Formula & Space group & Case & Theory & Remark & Result & lab value \\
\hline
wurtzite InP & - & uniaxial strain ε = +1.5% along [1-100] & GFN1-xTB (tight binding) & - & strain-induced change in total energy 1.358 meV atom⁻¹; σ$_{uniaxial}$ (tensile > 0) 1.100 GPa & - \\
monoclinic Al1 As1 Bi3 Ga3 & No. 6 & lattice fixed to that of Ga$_{3}$AlSb$_{3}$As & r²SCAN & - & average nearest-neighbor distance 2.548 angstrom; avg. NN distance at the Bi site (4 neighbors) 2.657 angstrom & - \\
MgNiCuZn & F-43m & at 2.5 GPa & PET-OMat-S (machine-learned potential) & - & volume 13 Å³/atom & - \\
C$_{5}$P$_{4}$ & R3c & at p = 0.5 GPa & r2SCAN+D3(BJ) & - & volume 20 Å³/atom & - \\
Co2P2SeS & P21 & - & LDA+U & - & bulk elastic modulus 173 GPa & - \\
CsRhS$_{2}$ & R-3m & - & HSE & - & calculated minimum direct band gap 2.276 eV & - \\
cubic Ca2Sn & Fm-3m & -1% uniaxial strain along [001] & HSE & - & calculated minimum direct band gap 1.187 eV & unstrained Ca2Sn (PbCl2 type, Pnma): band gap 0.9 eV \\
Heusler-type Mn$_{3}$Si & - & uniaxial strain ε = -3.6% along [001] & GGA-PBEsol & doubtful & volume 11 Å³/atom & unstrained Mn3Si (Fm-3m): volume 11.71 Å³/atom (diffraction) \\
SrLi$_{2}$Te$_{2}$ & I4/mmm & - & DFT-LDA & doubtful & orientationally averaged effective hole mass (harmonic average) 0.454 m₀ & - \\
Pb$_{4}$CdSTe$_{4}$ & R-3m & - & CHGNet 0.3.0 (machine-learned potential) & - & volume 32 Å³/atom & - \\
ordered In$_{0.5}$Ga$_{0.5}$P & P3m1 & - & HSE & - & E$_{f}$ -0.4 eV per atom & - \\
GeMo$_{3}$C$_{3}$Sn & Amm2 & - & GGA-PBEsol & - & frequency of the lowest Γ-point optical mode (negative values denote imaginary frequencies) 63.84 cm⁻¹ & - \\
MgRuSi$_{2}$O$_{6}$ & C2/m & - & r²SCAN & - & orientationally averaged effective hole mass (harmonic average) 2.394 m₀; Voigt–Reuss–Hill shear modulus 43.39 GPa; polycrystalline Young's modulus (Hill) 116.2 GPa; ν$_{H}$ 0.339; speed of sound (longitudinal, polycrystalline) 6.411 km/s & - \\
PtAu$_{2}$Al & I-4m2 & - & vdW-DF-C09 & - & E$_{f}$ -0.4 eV per atom & - \\
InGa2AlSb4 & Amm2 & -3% biaxial strain in the (100) plane & B3LYP & - & calculated VBM–CBM gap 1.0 eV & - \\
Ir$_{2}$RhPt & Pmm2 & - & GGA-PBEsol & - & bulk elastic modulus 338 GPa & - \\